Computed values

Crystal & Symmetry & Case & lab value & Theory & Remark & Result \\
\hline
Li2CdSiSe4 & I-4 & -0.8% uniaxial strain along [100] & - & PBEsol & - & theoretical minimum direct band gap 2.446 eV \\
ordered Sc$_{0.25}$Ga$_{0.25}$Al$_{0.5}$N & No. 8 & - & - & LC-ωPBE & - & theoretical energy band gap 9.80 eV \\
Sc2Al3Ge & R-3m & - & - & AM05 & - & formation enthalpy -0.51 eV/atom \\
ordered Mg$_{0.5}$Cd$_{0.5}$Te & No. 115 & -1.5% biaxial strain in the (001) plane & - & PET-MAD-S 1.6 (machine-learned potential) & - & strain energy 1.664 meV atom⁻¹; mean in-plane stress (negative in compression) -0.530 GPa \\
TiAg$_{4}$Se$_{4}$ & No. 121 & - & - & r2SCAN & - & average volume per atom 24.9 Å³ per atom \\
manganese mononitride & No. 139 & - & - & HSE06 & - & average volume per atom 9.4 Å³ per atom \\
Re3Se4Te2 & P-3m1 & - & - & rVV10 & - & formation enthalpy 0.19 eV/atom \\
GaBrI$_{2}$ & No. 12 & at 1.5 GPa & - & r2SCAN+D3(BJ) & - & lowest zone-center optical phonon frequency (negative if imaginary) 31.06 cm^-1 \\
InZrSi$_{2}$ & No. 123 & - & - & optB88-vdW & - & formation enthalpy -0.02 eV/atom \\
Ta$_{4}$SiCN$_{2}$ & No. 25 & - & - & PET-OMat-S (machine-learned potential) & - & B$_{0}$ 248 GPa \\
skippenite (Bi$_{2}$Se$_{2}$Te) & No. 166 & -1.5% biaxial strain in the (0001) plane & unstrained Bi2Se2Te (rhombohedral tetradymite-type, R-3m): highest zone-centre phonon = 159 cm⁻¹ (300 K, polarised micro-Raman) & GFN1-xTB (tight binding) & without LO-TO splitting & highest phonon wavenumber at q = 0 (without LO–TO splitting) 213 cm^-1 \\
ScInN2 & I41/amd & - & - & MVS & - & m$_{h}$* (harmonic average over directions) 0.585 m₀ \\
Au$_{2}$RhSc & No. 123 & - & - & TM & doubtful & Fermi-surface average of v$_{F}$ 4.322 10⁵ m/s \\
BiAgOSe & No. 129 & +1.5% biaxial strain in the (110) plane & - & LDA & without LO-TO splitting & highest phonon wavenumber at q = 0 (without LO–TO splitting) 420 cm^-1 \\
ordered ZrPtSe$_{3.5}$Te$_{0.5}$ & No. 156 & +0.5% uniaxial strain along [1-100] & - & r2SCAN+rVV10 & - & theoretical energy band gap 0.00 eV \\
anti-ThCr2Si2-type BiEr$_{2}$O$_{2}$ & No. 139 & - & - & MGGAC & - & magnetic moment per atom 1.18 Bohr magnetons per atom \\
ordered Ca$_{3}$Mg$_{0.5}$Cd$_{1.5}$In$_{0.5}$Ga$_{0.5}$ & No. 107 & - & - & N12 & - & average volume per atom 27.1 Å³ per atom \\
Ti2Pt & I4/mmm & - & - & r2SCAN & - & formation enthalpy -0.77 eV/atom \\
tantalum monoxide & No. 129 & -1.2% uniaxial strain along [001] & - & LDA & - & average DOS within approximately ±0.2 eV of the Fermi level 0.580 states/eV per atom; Fermi-surface average of v$_{F}$ 4.459 10⁵ m/s; strain energy 1.629 meV atom⁻¹; axial stress under uniaxial loading (tensile positive) -4.061 GPa \\
HgAg$_{2}$GeTe$_{4}$ & No. 121 & +1% biaxial strain in the (100) plane & - & PET-OMat-S+D3(BJ) (machine-learned potential) & without LO-TO splitting & highest phonon wavenumber at q = 0 (without LO–TO splitting) 215 cm^-1 \\
Cu4HfTe4 & I-42m & - & - & PET-OMAD-S (machine-learned potential) & - & average volume per atom 24.0 Å³ per atom \\
hcp gold & No. 194 & - & - & PBEsol & - & lowest zone-center optical phonon frequency (negative if imaginary) 39.45 cm^-1 \\
Ru$_{2}$NbZr & No. 225 & - & - & PBEsol & - & electron mean free path at room temperature 3.054 nm \\
RaPbSe2 & R-3m & - & - & r2SCAN+SOC & doubtful & m$_{h}$* (harmonic average over directions) 0.532 m₀ \\
ScYCTe & No. 186 & - & - & PBEsol & - & average volume per atom 19.6 Å³ per atom \\
AgCNS & No. 160 & +1% uniaxial strain along [1-100] & unstrained AgCNS (C2/c): volume = 18.00 Å³/atom (293 K, diffraction) & MACE-MPA-0 (machine-learned potential) & - & average volume per atom 23.3 Å³ per atom \\
Sc2Se3 & C2/c & - & Sc2Se3 (Fddd): band gap = 2.13 eV & GW (G₀W₀@r2SCAN) & - & theoretical energy band gap 1.79 eV \\
Ca2In4S7O & R3m & - & - & PBEsol & - & formation enthalpy -1.09 eV/atom \\
Cu$_{5}$Sc & No. 216 & - & - & r2SCAN & - & electron-phonon coupling constant λ 0.407; electron mean free path at room temperature 5.907 nm \\
TiZrW2N4 & Amm2 & - & - & r2SCAN+SOC & - & average DOS within approximately ±0.2 eV of the Fermi level 0.135 states/eV per atom \\
LiAgRh$_{4}$ & No. 47 & - & - & r2SCAN & - & average DOS within approximately ±0.2 eV of the Fermi level 1.108 states/eV per atom \\
Ga$_{2}$InTeSe$_{2}$ & No. 156 & - & - & HSE06+D3(BJ) & - & average volume per atom 26.8 Å³ per atom \\